{"compound": "Sc₅PtP", "space_group": "P3m1", "method": "DFT (r2SCAN)", "computed electronic band gap [eV]": 0.00}
{"compound": "Ni₄SiAs", "space_group": "Pmn2₁", "method": "DFT (r2SCAN)", "V/N [Å3/atom]": 11.7}
{"compound": "YPtGe", "space_group": "Pnma", "method": "DFT (r2SCAN)", "spin polarization of the current (negative for minority spin) [%]": 0.0}
{"compound": "Ca3ZnCr8O16", "space_group": "P-4m2", "method": "r2SCAN+U", "ρ [g/cm3]": 4.47}
{"compound": "CsAgCl₂", "space_group": "P4/mbm", "method": "hybrid DFT (HSE06)", "computed minimum vertical gap between the valence and conduction bands [eV]": 3.64}
{"compound": "ScAgSn", "space_group": "Pnma", "method": "DFT (r2SCAN)", "shear modulus G [GPa]": 39, "elastic modulus (E) [GPa]": 102}
{"compound": "Ca₃WO₆ (tricalcium tungstate)", "space_group": "R3̄", "method": "PBEsol, quasi-harmonic to first order", "PBEsol coefficient of linear thermal expansion (CLTE) at 300 K, averaged over the three axes [×10⁻⁶ K⁻¹]": 8.6, "linear thermal expansivity α averaged from 300 K to 1000 K using the PBEsol functional [×10⁻⁶ K⁻¹]": 10.1, "mode-averaged Grüneisen parameter at 300 K calculated with the PBEsol functional": 1.23}
{"compound": "CsSrThF₇", "space_group": "Amm2", "method": "hybrid DFT (HSE06)", "ΔEf [eV per atom]": -3.94}
{"compound": "LaRh₅As₃", "space_group": "Cmcm", "method": "DFT (r2SCAN)", "ΔEf [eV per atom]": -0.75}
{"compound": "LiSr₃Fe₂N₃", "space_group": "Cccm", "method": "DFT (r2SCAN)", "largest site-resolved magnetic moment [Bohr magnetons]": 2.41, "saturation magnetisation μ_0M_s [T]": 0.00, "magnetic energy difference ΔE = E_other − EFM (lowest-energy other order) [meV per magnetic atom]": -143}
{"compound": "FeTa₂O₆ (iron(II) tantalate)", "space_group": "P4₂/mnm", "method": "r2SCAN+U", "total magnetic moment per atom [μ_B/atom]": 0.00}
{"compound": "TaTc", "space_group": "Pm3̄m", "method": "DFT (r2SCAN)", "total magnetic moment per atom [μ_B/atom]": 0.00}
{"compound": "Sn3Ge2O10", "space_group": "P21/c", "method": "DFT (r2SCAN)", "V/N [Å3/atom]": 10.8}
{"compound": "BaFe₃Ti₄O₁₂", "space_group": "Im3̄", "method": "r2SCAN+U", "ρ [g/cm3]": 5.28, "signed distance to the hull of all other phases (positive above) [meV/atom]": 62}
{"compound": "CeOF2", "space_group": "Pna21", "method": "DFT (r2SCAN)", "shear modulus G [GPa]": 39, "elastic modulus (E) [GPa]": 103}
{"compound": "CsAsF₆ (cesium hexafluoroarsenate)", "space_group": "P3m1", "method": "PBE0", "ΔEf [eV per atom]": -2.57}
{"compound": "NaOs2Cl6", "space_group": "C2/m", "method": "DFT (r2SCAN)", "ΔEf [eV per atom]": -0.72}
{"compound": "FeVSiO5", "space_group": "C2/c", "method": "r2SCAN+U", "degree of spin polarisation of a current flowing in the best direction [%]": 0.0, "maximal altermagnetic spin-splitting energy [eV]": 0.00, "avg. altermagnetic splitting ΔE_avg [eV]": 0.000, "stabilization energy of the best altermagnetic state over the best non-altermagnetic state [meV per magnetic atom]": -1.7}
{"compound": "LiAsSe₂", "space_group": "Cc", "method": "hybrid DFT (HSE06)", "computed minimum vertical gap between the valence and conduction bands [eV]": 1.35, "experiment": "band gap 1.11 eV (powder)"}
{"compound": "KMn4AsS3", "space_group": "Amm2", "method": "hybrid DFT (HSE06)", "HSE06 band gap [eV]": 2.27}
{"compound": "RuVO2F6", "space_group": "P21", "system": "transition: Néel", "method": "r2SCAN linear response, mean field", "mean-field Néel temperature T_N from linear-response theory [K]": 593}
{"compound": "LaSn", "space_group": "Fm-3m", "method": "DFT (PBE)", "computed electronic band gap [eV]": 0.00}
{"compound": "Li₂SrNb₂O₇", "space_group": "I4/mmm", "method": "DFT (r2SCAN)", "K0 [GPa]": 115}
{"compound": "KOsI6", "space_group": "R-3", "method": "a learned potential, which relaxed it where DFT didn't", "volume from machine-learning force field relaxation without DFT refinement [Å3/atom]": 34.81, "E_form (relaxed and evaluated with an ML potential) [eV per atom]": -0.297, "ΔE_hull from MLFF-only structural relaxation [meV/atom]": 129}
{"compound": "Ge5As2S8", "space_group": "Cm", "system": "no spin", "method": "r2SCAN+rVV10", "ρ [g/cm3]": 3.88, "cohesive energy per atom [eV per atom]": 3.59}
{"compound": "Ru₂B₃", "space_group": "P6₃/mmc", "method": "DFT (PBE)", "ρ [g/cm3]": 8.25, "signed distance to the hull of all other phases (positive above) [meV/atom]": -28, "cohesive energy per atom [eV per atom]": 6.78, "N(EF) [per eV per atom]": 0.20, "experiment": "density 8.32 g/cm³ (hexagonal, theoretical density)"}
{"compound": "UO₃ (uranium trioxide)", "space_group": "Pm3̄m", "method": "hybrid DFT (HSE06)", "computed minimum vertical gap between the valence and conduction bands [eV]": 3.60, "experiment": "UO3 (P21): band gap 2.17 eV (experimental value quoted from Idriss)"}
{"compound": "Co₂ZnAl₄", "space_group": "C2/m", "method": "DFT (r2SCAN)", "largest site-resolved magnetic moment [Bohr magnetons]": 0.22, "saturation magnetisation μ_0M_s [T]": 0.04, "absolute value of the spin polarization at EF [%]": 59, "magnetic energy difference ΔE = E_other − EFM (lowest-energy other order) [meV per magnetic atom]": 5}
{"compound": "Rb₂NaLuF₆", "space_group": "C2/m", "method": "DFT (r2SCAN)", "total magnetic moment per atom [μ_B/atom]": 0.00}
{"compound": "ThMnNi₄", "space_group": "P6̄m2", "method": "DFT (r2SCAN)", "ρ [g/cm3]": 10.04, "cohesive energy per atom [eV per atom]": 4.94, "N(EF) [per eV per atom]": 0.669}
{"compound": "Tl₂LaF₅", "space_group": "P6₃/mmc", "method": "DFT (PBE)", "total magnetic moment per atom [μ_B/atom]": 0.00}
{"compound": "SrCuCrS₃", "space_group": "Cmcm", "method": "DFT (r2SCAN)", "computed minimum vertical gap between the valence and conduction bands [eV]": 0.66}